Crystal; Symmetry; System; Method; Remark; Result; experiment
D022 VNi3; I4/mmm; -; LDA; -; "DOS within ~0.2 eV of E_F 0.664 states/eV per atom; Fermi velocity averaged over the Fermi surface 2.739 10⁵ m/s"; -
hexagonal B2Nb; -; -; LDA; -; "DOS within ~0.2 eV of E_F 0.336 states/eV per atom; Fermi velocity averaged over the Fermi surface 8.366 10⁵ m/s; Voigt–Reuss–Hill shear modulus 229.4 GPa; Hill-averaged Young's modulus 553.6 GPa; elastic stiffness constant C11 647.4 GPa; elastic stiffness constant C12 122.2 GPa"; Young's modulus = 630 GPa
O5SSc2Sr3; #123; (001) biaxial strain, ε_∥ = +2.25%, ε_⊥ = 0; PBEsol; -; theoretical bandgap 3.27 eV; -
Sc2RuIn; P4/mmm; at 6 GPa; r2SCAN; without LO-TO splitting; maximum zone-center phonon frequency (no LO-TO splitting) 316 1/cm; -
CdPbSSe; #160; -; r2SCAN; -; volume per atom 31.6 Å^3/atom; -
CuMo3; #71; -; SG4; -; "DOS within ~0.2 eV of E_F 0.782 states/eV per atom; Fermi velocity averaged over the Fermi surface 4.050 10⁵ m/s"; -
KLiMgTe2; #156; -; vdW-DF3-opt2; -; theoretical minimum vertical band gap 1.838 eV; -
Cd2HgMg2Te5; #160; -; PET-OMAD-S (machine-learned potential); -; "Voigt–Reuss–Hill shear modulus 10.64 GPa; Hill-averaged Young's modulus 29.19 GPa; elastic stiffness constant C11 56.52 GPa; elastic stiffness constant C12 30.90 GPa; elastic stiffness constant C13 27.37 GPa; elastic stiffness constant C33 58.16 GPa"; -
rhombohedral Bi2Te3; -; ε_[1-100] = -1.2%, uniaxial; HISS; -; theoretical bandgap 1.00 eV; unstrained Bi2Te3 (trigonal, R-3m): band gap = 0.13 eV
WTaMo4; Cmmm; -; r2SCAN; -; "DOS within ~0.2 eV of E_F 0.454 states/eV per atom; intraband plasma frequency ω_p (isotropic average) 6.824 eV; (ρλ)_avg over directions 9.140 10⁻¹⁶ Ω m²"; -
Ga4AlP4As; Imm2; -; r2SCAN; -; "softest optical mode frequency at q = 0 (negative if unstable) 72.66 1/cm; average high-frequency dielectric constant 9.264; long-wavelength refractive index n_∞ averaged over polarisation directions 3.044"; -
TaTe; #187; -; r2SCAN; -; volume per atom 21.4 Å^3/atom; -
Ta3Ru; P4/mmm; -; PET-OMAD-S (machine-learned potential); -; "Voigt–Reuss–Hill shear modulus 77.02 GPa; Hill-averaged Young's modulus 206.5 GPa; elastic stiffness constant C11 308.9 GPa; elastic stiffness constant C12 195.8 GPa; elastic stiffness constant C13 152.0 GPa; elastic stiffness constant C33 326.2 GPa"; -
MnFeAuC; P2/m; -; HSE12; -; net magnetization 1.76 Bohr magnetons per atom; -
AsAu5Mg; #123; in the unit cell of MgPt5As; HSE06; doubtful; DOS within ~0.2 eV of E_F 0.252 states/eV per atom; -
BCo2SiY; #107; -; SevenNet-l3i5 (machine-learned potential); -; "Voigt–Reuss–Hill shear modulus 66.37 GPa; Hill-averaged Young's modulus 170.7 GPa; elastic stiffness constant C11 254.4 GPa; elastic stiffness constant C12 108.5 GPa; elastic stiffness constant C13 100.6 GPa; elastic stiffness constant C33 136.7 GPa"; -
Ruddlesden-Popper Ba2ZrO4; I4/mmm; -1.5% biaxial strain in the (001) plane; r2SCAN; -; ε_zz (z normal to the (001) plane) 1.094 %; -
PbGe5Si2; Pmm2; -; PET-OMat-S (machine-learned potential); -; ΔE_f 0.13 eV atom⁻¹; -
O6OsSr2; #147; -; PBEsol; doubtful; average electron effective mass 0.94 m0; -
AsNa2Se4Tl; #121; -; LDA; -; ΔE_f -0.47 eV atom⁻¹; -
Ba3O9SrTa2; #164; (0001) biaxial strain, ε_∥ = +2%, ε_⊥ = 0; r2SCAN; without LO-TO splitting; maximum zone-center phonon frequency (no LO-TO splitting) 813 1/cm; -
MnNb2V; #225; -; r2SCAN; -; "DOS within ~0.2 eV of E_F 1.056 states/eV per atom; Fermi velocity averaged over the Fermi surface 4.291 10⁵ m/s"; -
CdScZr4; #65; -; PET-MAD-S 1.6 (machine-learned potential); -; "Voigt–Reuss–Hill shear modulus 28.71 GPa; Hill-averaged Young's modulus 76.01 GPa; Poisson's ratio ν_H in the Hill approximation 0.324; polycrystalline P-wave velocity 4.173 km s⁻¹; transverse elastic wave velocity in the polycrystal 2.129 km s⁻¹; θ_D from the mean sound velocity 250.4 K"; -
AgCdCuPbSe4; #82; -; PBEsol; "metallic, and in good metals electrons carry most of the heat; the lattice part leaves out scattering by electrons, so may be too high"; "softest optical mode frequency at q = 0 (negative if unstable) 36.40 1/cm; orientation-averaged phonon thermal conductivity at 300 K 2.323 W/m·K; κ_L (⊥ c, 300 K) 2.415 W/m·K; lattice thermal conductivity parallel to c (300 K) 2.140 W/m·K; orientation-averaged phonon thermal conductivity at 300 K for isotopically pure material 2.334 W/m·K"; -
InPd6Ta; #123; -; HISS; -; DOS within ~0.2 eV of E_F 0.120 states/eV per atom; -
BrIN2Sr4; #166; -; r2SCAN; -; ΔE_f -1.47 eV atom⁻¹; -
ordered CdS0.75Se0.25; #25; -; PBEsol; -; ΔE_f -0.62 eV atom⁻¹; -
ZrSiO4; I41/amd; +2% biaxial strain in the (110) plane, other dimensions held; TPSSh; -; theoretical minimum vertical band gap 5.844 eV; -
NbTaTi; #74; -; r2SCAN; -; θ_D from the mean sound velocity 254.7 K; NbTaTi (alloy, Im-3m): Debye temperature = 222 K (calorimetric, T³ term of normal-state heat capacity)
Al2AuCuTe4; #121; -; v2-sregTM; -; theoretical bandgap 0.71 eV; -
BaPdGe3; I4mm; -3% uniaxial strain along [110]; HISS; -; volume per atom 21.2 Å^3/atom; -
Al2Pd; #225; -; LDA; -; ΔE_f -0.65 eV atom⁻¹; -